Calculated properties

SbCr2AlO6 [R3] was studied in r²SCAN, where its shear modulus (VRH average) equals 84.10 GPa, its Young's modulus E in the Hill approximation equals 221.3 GPa, its second-order elastic constant C11 equals 334.8 GPa, its second-order elastic constant C12 equals 167.7 GPa, its second-order elastic constant C13 equals 143.6 GPa and its second-order elastic constant C33 equals 249.0 GPa.

Within SG4, tetragonal Pd₂BaSb₂ [I4/mmm] is found to have a density of states within about 0.2 eV of the Fermi energy of 0.406 states/eV per atom.

Within HSE, La8Al2Sb2SeS3 [C2/m] is found to have an enthalpy of formation of -1.55 eV atom⁻¹.

Within HSE, C14H18Br2At2N2 [P-1] (at 4.5 GPa) (remark: doubtful: the cell isn't fully relaxed) is found to have an electron effective mass m* of 3.65 m_e.

rhombohedral CBrN [R3m] was studied in LDA, where its second-order elastic constant C13 equals 1.97 GPa, its second-order elastic constant C33 equals 131.4 GPa, its second-order elastic constant C44 equals 3.25 GPa and its Hill-averaged Poisson ratio equals 0.281.

monoclinic Cu₄Zr₄Si₃Ge [Pm] (at the lattice parameters of Zr₄Ir₄Si₃Ge) was studied in r²SCAN, where its average nearest-neighbor distance equals 2.544 Å and its average distance from the Cu site to its 4 nearest neighbors equals 2.475 Å.

Within r²SCAN, inverse Heusler CoFe₂Ge ((110) plane strained biaxially by -2%) is found to have a volume of 11.3 A^3/atom.

When unstrained Cu2BaO2 (I41/amd) is measured, the volume is 16.48 Å³/atom (diffraction). tetragonal Cu₂BaO₂ [I4₁/amd] ((110) plane strained biaxially by -3%) was studied in HSE, where its volume equals 16.4 A^3/atom.

cubic V₄N [Pm3̄m] ((110) plane strained biaxially by -1%) was studied in r²SCAN, where its density ρ equals 6.041 g/cm^3, its average nearest-neighbor distance equals 2.108 Å, its shortest V–neighbor distance in the first coordination shell equals 1.935 Å, its d_max from V to its first coordination shell equals 2.827 Å and its strain component in the direction normal to (110) equals 2.274 %.

orthorhombic Nb₂TaC [Cmmm] was studied in PBEsol+DMFT, where its theoretical band gap equals 0.00 eV.

Within GGA-PBEsol, TaNi4Al5 [P4/mmm] (+1% biaxial strain in the (001) plane) is found to have a theoretical band gap of 0.00 eV.

monoclinic Hg₂Sr₃P₄ [C2/m] (under biaxial strain of +3% in the (010) plane, other dimensions fixed) was studied in r²SCAN, where its theoretical band gap equals 0.00 eV.

hexagonal Al₃NiNb₂ [P6₃/mmc] was studied in SCAN, where its theoretical band gap equals 0.00 eV.

orthorhombic Au₅Fe₂Si [Pbam] was studied in r²SCAN (remark: not the ground state), where its enthalpy of formation equals 0.16 eV atom⁻¹.

monoclinic Ag₂Mn₂AsS₆ [C2/m] (C2/m chemical order, 67% hetero-pairs) was studied in PBEsol+DMFT (remark: not the ground state), where its max. long-lived d moment (PM state) equals 2.032 μ_B and its maximum short-time (τ = 0) d-shell moment equals 2.522 μ_B.

Within GGA-PBEsol, orthorhombic Al₃In₂As₃Sb₂ [Imm2] (under biaxial strain of +1.5% in the (001) plane, other dimensions fixed) (remark: doubtful: the gap is so narrow that the bands may be inverted) is found to have an electron effective mass m* of 0.03 m_e.

tetragonal TaZrK₂N₆ [P4/mmm] (P4/mmm chemical order, 67% hetero-pairs) was studied in r²SCAN, where its volume equals 15.0 A^3/atom.

When unstrained Cu2GeSe3 (Imm2) is measured, the band gap is 0.78 eV (direct). orthorhombic copper germanium selenide (Cu₂GeSe₃) [Cmc2₁] ((010) plane strained biaxially by -1%) was studied in TASK, where its theoretical minimum direct energy gap equals 0.522 eV.

Within GGA-PBEsol, TiMo5Ge2 [P-4m2] (at 8 GPa) is found to have a density of states within about 0.2 eV of the Fermi energy of 0.445 states/eV per atom.

hexagonal NiCo₃ [P6̄m2] ((0001) plane strained biaxially by +1%) was studied in WC, where its density of states within about 0.2 eV of the Fermi energy equals 0.985 states/eV per atom, its avg. Fermi velocity vF equals 2.982 10⁵ m/s, its degree of spin polarisation around EF equals -68.06 % and its highest spin magnetic moment among all atomic sites equals 1.690 μ_B.

hexagonal AlAuTi [P6₃/mmc] ((101̄0) plane strained biaxially by -0.75%) was studied in HSE, where its volume equals 16.1 A^3/atom.

Within CAM-B3LYP, triclinic Mn₂Cd₂SSe₃ [P1] (+2.4% [001] uniaxial strain, lateral dimensions fixed) is found to have a highest spin magnetic moment among all atomic sites of 4.494 μ_B.

Within SCAN, tetragonal calcium tungstate (CaWO₄) [I4₁/a] is found to have an electron effective mass m* of 3.28 m_e.

Measurements on Sc3In (P63/mmc) find a Debye temperature of 343 K (from elastic constants, sound velocity). Sc3In [Pm-3m] was studied in HSEsol, where its second-order elastic constant C44 equals 41.06 GPa, its Hill-averaged Poisson ratio equals 0.314, its speed of sound (longitudinal, polycrystalline) equals 4.880 km/s, its vt (polycrystal) equals 2.544 km/s and its Debye temperature from elastic wave velocities equals 299.3 K.